{"formula": "tetragonal Ti2SrBaO6", "sg": "I4mm", "case": "under +3% shear between [001] and [100]", "xc": "mBJ", "electron band mass [mₑ]": 1.10}
{"formula": "SrInVO4", "sg": "I4mm", "case": "at 2.5 GPa", "xc": "SCAN", "remark": "doubtful: a missing or small moment may come from starting with too little spin, or none", "density of states within about 0.2 eV of the Fermi energy [states/eV per atom]": 0.255}
{"formula": "orthorhombic TiHfZr2O8", "sg": "Immm", "case": "(001) plane strained biaxially by -1.6%", "xc": "DFT-PBEsol", "distance from Zr to its farthest first-shell neighbor [Å]": 2.109, "strain perpendicular to the (001) plane [%]": 0.580}
{"formula": "trigonal TaZrTe4", "sg": "P-3m1", "case": "uniaxial strain ε = +0.75% along [11-20]", "xc": "r2SCAN+rVV10", "calculated Eg [eV]": 0.00}
{"formula": "tetragonal Ag2IBr", "sg": "P4/nmm", "xc": "HSE06@PBE", "calculated Eg [eV]": 1.85}
{"formula": "monoclinic WTa3Hf2C6", "sg": "C2", "xc": "SevenNet-l3i5 (machine-learned potential)", "ΔHf [eV atom⁻¹]": -0.66}
{"formula": "Al2NP", "sg": "P3m1", "xc": "DFT-r2SCAN", "remark": "without LO-TO splitting", "highest phonon wavenumber at q = 0 (without LO–TO splitting) [cm⁻¹]": 665}
{"formula": "tetragonal Ti2CaBaO6", "sg": "P4mm", "case": "ε_biax = +3% in the (001) plane, all other strains zero", "xc": "DFT-PBE", "strain energy [meV/atom]": 22.91, "average in-plane normal stress (+ tensile, − compressive) [GPa]": 8.786}
{"formula": "tetragonal ScTlF4", "sg": "P4/mmm", "xc": "PET-MAD-S 1.6 (machine-learned potential)", "lowest zone-center optical phonon frequency (negative if imaginary) [cm⁻¹]": -53.56}
{"formula": "ZrMoN2", "sg": "P-3m1", "case": "+1% biaxial strain in the (11-20) plane", "xc": "PET-MAD-S 1.6 (machine-learned potential)", "average volume per atom [A^3/atom]": 11.4}
{"formula": "hexagonal CuCo", "sg": "P-6m2", "xc": "PW91", "density of states within about 0.2 eV of the Fermi energy [states/eV per atom]": 0.974, "mean Fermi speed [10⁵ m/s]": 3.302, "degree of spin polarisation around EF [%]": -65.28, "highest spin moment of any atom [μ_B]": 1.695}
{"formula": "trigonal GaIn3Se3S", "sg": "P3m1", "case": "ε_biax = +2.4% in the (0001) plane, all other strains zero", "xc": "PBE+D3(BJ)", "lowest zone-center optical phonon frequency (negative if imaginary) [cm⁻¹]": 17.63}
{"formula": "Au", "sg": "I4/mmm", "xc": "DFT-PBE", "elastic stiffness constant C44 [GPa]": 32.33}
{"formula": "orthorhombic HAuO2", "sg": "Pnma", "case": "pressure: 10 GPa", "xc": "revPBE+D3(BJ)", "calculated Eg^dir [eV]": 1.692}
{"formula": "monoclinic Al2Sc3YN6", "sg": "Cm", "case": "uniaxial strain ε = -0.5% along [001]", "xc": "PET-MAD-S 1.6 (machine-learned potential)", "average volume per atom [A^3/atom]": 11.3}
{"formula": "trigonal MoW2NbS8", "sg": "P3m1", "case": "(0001) plane strained biaxially by -3%", "xc": "PBE+D3(BJ)", "cell parameter a [Å]": 3.091, "c lattice constant [Å]": 24.27, "D_calc [g/cm³]": 6.722, "average nearest-neighbor distance [Å]": 2.400, "min. Mo–1NN distance [Å]": 2.387, "distance from Mo to its farthest first-shell neighbor [Å]": 2.387}
{"formula": "monoclinic Al5GaAs6", "sg": "Pm", "xc": "DFT-PBEsol", "mean As-site bond distance (CN = 4) [Å]": 2.459}
{"formula": "rutile-type ZrO2", "case": "(100) plane strained biaxially by +2.4%", "xc": "HSE06@PBE", "calculated Eg^dir [eV]": 5.421, "measured": "unstrained ZrO2 (monoclinic, P21/c): smallest direct gap = 5.3 eV (electron energy loss spectroscopy)"}
{"formula": "Mg5Se2Te3", "sg": "I-4m2", "xc": "DFT-PBEsol", "remark": "without LO-TO splitting", "highest phonon wavenumber at q = 0 (without LO–TO splitting) [cm⁻¹]": 298}
{"formula": "Pb2SSe", "case": "sheet", "xc": "DFT (LDA)", "remark": "doubtful", "E_vac − E_VBM [eV]": 4.64}
{"formula": "cubic Mn", "sg": "Fm-3m", "xc": "LAK", "average volume per atom [A^3/atom]": 10.9, "measured": "Mn (I-43m): volume = 12.21 Å³/atom (298 K, diffraction)"}
{"formula": "hexagonal TaSiC2", "sg": "P63mc", "xc": "AM05", "average volume per atom [A^3/atom]": 12.2}
{"formula": "hexagonal SnGaTa6", "sg": "P-6m2", "xc": "DFT-r2SCAN", "calculated Eg [eV]": 0.00}
{"formula": "alpha-quartz SiO2", "sg": "P3221", "case": "+1.2% biaxial strain in the (0001) plane", "xc": "DFT-PBEsol", "electron band mass [mₑ]": 0.50, "measured": "SiO2 (amorphous): electron mass = 0.5 m_e (film, tunnelling effective mass, thermally grown thin oxide, Fowler-Nordheim tunnelling)"}